Computed values

With hybrid DFT (HSE06), we obtain for orthorhombic Al₂Ga₃P₄Sb in Imm2 (+1.5% (001) biaxial strain) a calculated smallest direct gap of 1.526 eV, an energy relative to the unstrained cell of 4.127 meV/atom and a mean in-plane stress, positive in tension of 1.899 GPa.
Calculations on tetragonal AlScMgTe₄ in I4̄ (ε_[110] = +1%, uniaxial) with DFT (PBEsol) yield a calculated smallest direct gap of 1.740 eV.
With hybrid DFT (HSE06), we obtain for orthorhombic As₂SeO₆ in Ccce a calculated smallest direct gap of 2.601 eV and a median energy of the optical transitions of 6.481 eV.
Calculations on monoclinic ordered Ga₀.₅Al₀.₅As in C2/m with B3LYP yield a calculated smallest direct gap of 1.619 eV.
Calculations on trigonal V₂Ag₂MgBaO₈ in P3̄ (ε_[0001] = +0.8%, uniaxial) with hybrid DFT (HSE06) yield a calculated smallest direct gap of 4.647 eV.
With r2SCAN0, we obtain for Ba2YInAg2S2Se4 in C2/m (+0.75% uniaxial strain along [100]) a calculated smallest direct gap of 2.320 eV.
Calculations on tetragonal AlGa₄AgSe₈ in P4̄2m (in the AgIn₄AlSe₈ lattice) with DFT (r2SCAN) yield a calculated smallest direct gap of 0.701 eV.
Calculations on monoclinic C₆H₁₂ in P2₁/c (pressurized to 1 GPa) with non-SCC DFTB+LJ (tight binding) yield a calculated smallest direct gap of 14.95 eV.
With hybrid DFT (HSE06), we obtain for orthorhombic Ga₂SeTe₂ in Imm2 (ε_[100] = +0.75%, uniaxial) a calculated smallest direct gap of 1.945 eV, an energy relative to the unstrained cell of 0.286 meV/atom and a uniaxial stress, positive in tension of 0.493 GPa. In experiments on unstrained Ga2SeTe2 (defect zincblende with ordered vacancy planes, F-43m), the band gap is 1.22 eV (optical transmission and reflectance).
Calculations on BaAgN in C2/c (+2.4% uniaxial strain along [010]) with WC yield a calculated smallest direct gap of 0.463 eV.
Calculations on monoclinic C₁₀Br₈ in P2₁/c with HSE06+D3 yield a calculated smallest direct gap of 2.846 eV.
With hybrid DFT (HSE06), we obtain for Ca2ZrS2Se2 in I4/mmm a calculated smallest direct gap of 0.895 eV.
Calculations on SnGeSeTe in R3m (-2% biaxial strain in the (10-10) plane) with hybrid DFT (HSE06) yield a calculated smallest direct gap of 0.505 eV, an energy relative to the unstrained cell of 4.993 meV/atom and a mean in-plane stress, positive in tension of -1.387 GPa.
Calculations on rhombohedral BiInAg₂I₆ in R3 (in the K₂InBiI₆ lattice) with LC-ωPBE yield a calculated smallest direct gap of 7.272 eV.
With B1WC, we obtain for trigonal Zn₂CdSe₃ in P3m1 a calculated smallest direct gap of 1.698 eV.
Calculations on orthorhombic NiBeMg₅Se₈ in Immm with GW (G0W0 from HSE06) yield a calculated smallest direct gap of 1.797 eV.
With rSCAN, we obtain for monoclinic Li₄SiGeS₆ in Cm a calculated smallest direct gap of 1.656 eV.
With rVV10, we obtain for monoclinic C₂H₅F₆N₂As in P2₁/c a calculated smallest direct gap of 4.841 eV.
Calculations on rhombohedral AlSBr in R3m with evGW0@PBEsol yield a calculated smallest direct gap of 4.778 eV.
Calculations on CsKNa2Zn4P4 in I4mm with WC yield a calculated smallest direct gap of 0.612 eV.
With SOGGA, we obtain for CsAs4N3O6 in P6/mmm a calculated smallest direct gap of 3.330 eV.
Calculations on trigonal Sr₃Al₃Ge₂NbO₁₄ in P321 (in the Sr₃Ga₃Ge₂NbO₁₄ lattice) with hybrid DFT (HSE06) yield a calculated smallest direct gap of 5.545 eV.
Calculations on Nb2MoO8 in Cmm2 (-1.2% uniaxial strain along [010]) with hybrid DFT (HSE06) yield a calculated smallest direct gap of 3.119 eV, an energy relative to the unstrained cell of 2.019 meV/atom and a uniaxial stress, positive in tension of -3.705 GPa.
Calculations on rhombohedral Al₅Ga₃Sb₇As in R3m with DFT (PBEsol) (remark: doubtful: the gap is so narrow that the bands may be crossed or inverted) yield a calculated smallest direct gap of 0.142 eV.
With HSE06@PBE, we obtain for tetragonal cesium lead bromide (CsPbBr₃) in I4/mcm a calculated smallest direct gap of 2.258 eV.
With hybrid DFT (HSE06), we obtain for monoclinic CoCs₂SeSF in Cm (ε_[112̄0] = -1%, uniaxial) a calculated smallest direct gap of 2.068 eV, an energy relative to the unstrained cell of 0.576 meV/atom and a uniaxial stress, positive in tension of -0.803 GPa.
With GW (G0W0 from r2SCAN), we obtain for orthorhombic ZnPb₂SSe₂ in Cmc2₁ a calculated smallest direct gap of 2.153 eV.
With GW (G0W0 from r2SCAN), we obtain for B-tantalum pentoxide (uniaxial [100] strain of -4.5%, laterally clamped) a calculated smallest direct gap of 5.181 eV. Experimentally, unstrained Ta2O5 (Amm2) has a band gap of 4.0 eV (powder, diffuse reflectance).
Calculations on Sn2Ge2SeTe3 in Cm with HSE06@PBE yield a calculated smallest direct gap of 0.745 eV.
Calculations on Tl2TaSBr5 in I4mm with DFT (LDA) yield a calculated smallest direct gap of 1.523 eV.
Calculations on C22H18N2O2S4 in P21/c (at 2 GPa) with DFT (LDA) yield a calculated smallest direct gap of 1.105 eV.
Calculations on C6H8As2 in P21/c with HSE06+D3 yield a calculated smallest direct gap of 1.834 eV and a hole mass (harmonic mean over directions) of 0.493 m_e.